Simulation summary

formula; space group; case; observed; theory; result
GaAlAs2; P3m1; +0.75% biaxial strain in the (0001) plane; -; DFT (PBEsol); mean atomic volume 23 Å³ per atom
NaCl-type InP; -; -; -; PBE+SOC; "density of electronic states g(E) within roughly 0.2 eV on either side of the Fermi level 0.529 states/eV per atom; mean magnitude of the group velocity on the Fermi surface 7.244 10⁵ m/s"
Pd3NiSi8; Cmmm, no. 65; -; -; DFT-LDA; "density 5.573 g/cm^3; mean NN distance 2.393 angstrom; a-axis lattice constant 7.891 angstrom; lattice parameter c 3.947 angstrom; average nearest-neighbor distance at the 8-coordinate Pd site 2.470 angstrom"
PtAs2; P-3m1, no. 164; -; PtAs2 (Pa-3): formation enthalpy = -176 kJ/mol (give or take 0.051, at 298 K, from decomposition pressures by torsion effusion); PBE+D3(BJ); formation energy per atom -0.2 eV/atom
In6GaAlN8; P3m1, no. 156; +3% biaxial strain in (0001), no Poisson relaxation; -; DFT-LDA; calculated smallest direct gap 0.287 eV
As2S3; C2/m, no. 12; -; As2S3 (amorphous): optical gap = 2.35 eV; rVV10; calculated Eg 0.9 eV
Cr8Ag5O16; P-1, no. 2; -; -; PBE+U; "a-axis lattice constant 6.045 angstrom; b 6.633 angstrom; lattice parameter c 10.34 angstrom"
GeSiN2O; Cm, no. 8; +2% biaxial strain in (001), no Poisson relaxation; -; DFT (PBEsol); "hole eff. mass (directional harmonic avg.) 2.165 m₀; average in-plane stress (tensile positive) 6.067 GPa"
Ca2Fe2PbO7; Cmc2_1, no. 36; -; -; PBE+U; formation energy per atom -2.1 eV/atom
CaMgAsBr; Pmm2, no. 25; -; -; SevenNet-0 (machine-learned potential); formation energy per atom -1.1 eV/atom
Pb2LaNbO6; C2/m; -; -; DFT (PBE); CBM effective mass 0.36 m₀
TaReS2Se2; P3m1; -; -; PBE+D3(BJ); total magnetic moment per atom 0.1 μB/atom
TiTa5C6; P-3m1, no. 164; -; -; PET-OMAD-S (machine-learned potential); bulk modulus B0 293 GPa
lonsdaleite (C); -; P = 2 GPa; "C (P63/mmc) at ambient pressure: a = 2.518, c = 4.178 Å (polycrystal, XRD); C (phase not stated) at ambient pressure: density = 2.3 g/cm³ (less dense of two forms listed)"; DFT (PBEsol); "a-axis lattice constant 2.497 angstrom; lattice parameter c 4.158 angstrom; density 3.553 g/cm^3; mean NN distance 1.534 angstrom; shortest C–X distance (X in the first shell) 1.534 angstrom; distance from C to its farthest first-shell neighbor 1.556 angstrom"
Li2InBiS4; C2/m; -; -; DFT (PBEsol); average nearest-neighbor distance at the 6-coordinate In site 2.653 angstrom
NiO2; Cmcm, no. 63; -; -; r2SCAN+rVV10; mean atomic volume 9 Å³ per atom
SiIn; I-4m2, no. 119; -; -; DFT-LDA; "density of electronic states g(E) within roughly 0.2 eV on either side of the Fermi level 0.508 states/eV per atom; mean magnitude of the group velocity on the Fermi surface 10.14 10⁵ m/s"
Ga2AsBi; P-4m2, no. 115; P = 1.5 GPa; -; r2SCAN meta-GGA; mean atomic volume 22 Å³ per atom
ordered Ta0.2Nb0.8P; P-6m2, no. 187; -; -; PET-OMat-S (machine-learned potential); formation energy per atom -1.0 eV/atom
MgZnAl4O8; Cm, no. 8; +1.5% biaxial strain in (001), no Poisson relaxation; -; DFT (PBE); CBM effective mass 0.33 m₀
CsCl-type PdMn; -; (110) plane strained biaxially by +3%; -; DFT (PBE); total magnetic moment per atom 0.0 μB/atom
C15 ZrZn2; Fd-3m; at 5 GPa; -; DFT (PBE); density of electronic states g(E) within roughly 0.2 eV on either side of the Fermi level 1.238 states/eV per atom
ZrNiSi2; Pmn21; +1.6% biaxial strain in the (001) plane; -; DFT (PBE); mean atomic volume 15 Å³ per atom
InGaAl3P5; Imm2, no. 44; -; -; DFT (PBEsol); formation energy per atom -0.5 eV/atom